{"formula": "InPbSi", "sg": "P63/mmc", "xc": "SCAN", "N(E) within ~0.2 eV of EF [states/eV per atom]": 0.416}
{"formula": "Si₂SeCTe₅", "sg": "#156", "xc": "rev-vdW-DF2", "atomic volume [A^3/atom]": 24.6}
{"formula": "TiTaS₂Se₂", "sg": "#12", "case": "biaxial ε∥ = -0.75%, (100) plane", "xc": "PBE+D3(BJ)", "atomic volume [A^3/atom]": 19.4}
{"formula": "Zr₄CN₃", "sg": "#65", "xc": "GGA-PBE", "longest N bond length in the first coordination shell [angstrom]": 2.331}
{"formula": "ordered Al₀.₇₅Ga₀.₂₅N", "sg": "#221", "case": "+2.25% equibiaxial strain in (001), other strain components zero", "xc": "GGA-PBEsol", "static εr": 30.9}
{"formula": "GaCuBaP₂", "sg": "#119", "xc": "rev-vdW-DF2", "atomic volume [A^3/atom]": 20.5}
{"formula": "AlNiRhRu", "sg": "#216", "xc": "GGA-PBEsol", "polycrystalline transverse sound velocity [km s⁻¹]": 3.109, "θD from the mean sound velocity [K]": 445.3}
{"formula": "ordered Hf₀.₂₅Ti₀.₇₅O₂", "sg": "#10", "case": "biaxial ε∥ = -1%, (100) plane", "xc": "SevenNet-0+D3(BJ) (machine-learned potential)", "energy difference ΔE with respect to the unstrained lattice [meV per atom]": 1.810, "avg. in-plane stress (+ = tension) [GPa]": -2.634}
{"formula": "Ta₂O₅", "sg": "#59", "case": "under uniaxial strain of +1.5% in the [010] direction, other dimensions fixed", "xc": "HSE06@PBE", "computed direct gap Eg,dir [eV]": 4.642, "observed": "unstrained Ta2O5 (Amm2): band gap = 4.0 eV (powder, diffuse reflectance)"}
{"formula": "body-centered cubic Mo", "xc": "r²SCAN", "N(E) within ~0.2 eV of EF [states/eV per atom]": 0.575, "average vF [10⁵ m/s]": 8.243}
{"formula": "Tl₂SiF₆", "sg": "#225", "case": "biaxial ε∥ = -1%, (111) plane", "xc": "rev-vdW-DF2", "energy difference ΔE with respect to the unstrained lattice [meV per atom]": 0.434, "avg. in-plane stress (+ = tension) [GPa]": -0.381}
{"formula": "CuBiO2", "sg": "Immm", "case": "-2.25% biaxial strain in the (010) plane", "xc": "LAK", "atomic volume [A^3/atom]": 16.8}
{"formula": "SnMgO₂", "sg": "#99", "xc": "HSE06+D3(BJ)", "computed direct gap Eg,dir [eV]": 2.808}
{"formula": "Ni₄Co₃YO₁₂", "sg": "#204", "xc": "r²SCAN", "computed gap between occupied and unoccupied bands at the sampled k-points (may overestimate the band gap, reported as 0 below 0.1 eV) [eV]": 0.00}
{"formula": "NbGaCGe", "sg": "#160", "xc": "RPBE", "N(E) within ~0.2 eV of EF [states/eV per atom]": 0.432, "average vF [10⁵ m/s]": 6.072}
{"formula": "MgGeN₂", "sg": "#160", "xc": "PET-OMAD-S+D3(BJ) (machine-learned potential)", "E_f [eV atom⁻¹]": -0.57}
{"formula": "Fe₂TiC", "sg": "#225", "xc": "MACE-MPA-0 (machine-learned potential)", "remark": "without LO-TO splitting", "highest-frequency Γ mode without LO–TO splitting [1/cm]": 296}
{"formula": "Hf₂ScKO₆", "sg": "#38", "case": "at 15 GPa", "xc": "GGA-PBE", "atomic volume [A^3/atom]": 12.8}
{"formula": "B₃AlN₂As₂", "sg": "#156", "xc": "r²SCAN", "N(E) within ~0.2 eV of EF [states/eV per atom]": 0.026}
{"formula": "HfO₂", "sg": "#29", "xc": "MACE-MPA-0 (machine-learned potential)", "K0 [GPa]": 208, "observed": "HfO2 (PbCl2 type, Pnma): bulk modulus = 340 GPa"}
{"formula": "ordered Ge₀.₃Si₀.₇", "sg": "#160", "xc": "GGA-PBE", "remark": "without LO-TO splitting", "highest-frequency Γ mode without LO–TO splitting [1/cm]": 489, "observed": "Ge0.3Si0.7 (alloy, Fd-3m): highest zone-centre phonon = 499 cm⁻¹ (film, Raman)"}
{"formula": "Hf₅Si₄N", "sg": "#166", "xc": "revTPSS", "N(E) within ~0.2 eV of EF [states/eV per atom]": 0.428}
{"formula": "chalcopyrite AlAgS₂", "sg": "#122", "xc": "WC", "atomic volume [A^3/atom]": 20.8, "observed": "volume = 20.80 Å³/atom (diffraction)"}
{"formula": "TiSnHfN₃", "sg": "#156", "xc": "GGA-PBE", "density ρ [g/cc]": 7.865, "average nearest-neighbor distance ⟨dNN⟩ [angstrom]": 2.205, "lattice parameter along the a axis [angstrom]": 3.166, "unit cell dimension c [angstrom]": 9.412, "average of the 6 shortest interatomic distances from the Sn site [angstrom]": 2.962}
{"formula": "anatase TiO₂", "xc": "GFN1-xTB (tight binding)", "lowest q = 0 optical phonon frequency ν_opt (minus sign if imaginary) [1/cm]": -77.95}
{"formula": "SnSi₂", "sg": "#139", "xc": "GFN1-xTB (tight binding)", "atomic volume [A^3/atom]": 16.8}
{"formula": "MoW₂Zr", "sg": "#10", "case": "[001]–[010] shear strain: +3%", "xc": "GGA-PBE", "N(E) within ~0.2 eV of EF [states/eV per atom]": 0.794, "average vF [10⁵ m/s]": 4.874, "energy difference ΔE with respect to the unstrained lattice [meV per atom]": 3.719, "τ [GPa]": 2.289}
{"formula": "AlGa₂ScN₄", "sg": "#111", "xc": "PET-MAD-S 1.6 (machine-learned potential)", "atomic volume [A^3/atom]": 11.9}
{"formula": "Ca₆Sb₃Br₂Cl", "sg": "#157", "xc": "PET-OMAD-S (machine-learned potential)", "lowest q = 0 optical phonon frequency ν_opt (minus sign if imaginary) [1/cm]": 52.73}
{"formula": "CrHfN₂", "sg": "#187", "xc": "GGA-PBE", "average vF [10⁵ m/s]": 1.552}
{"formula": "MgGeO₂", "sg": "#99", "xc": "rev-vdW-DF2", "computed energy band gap [eV]": 1.20}
{"formula": "SnGe3Si8", "sg": "P3m1", "xc": "PBE+rVV10L", "remark": "doubtful: it includes the strain energy of another functional's geometry", "E_f [eV atom⁻¹]": 0.09}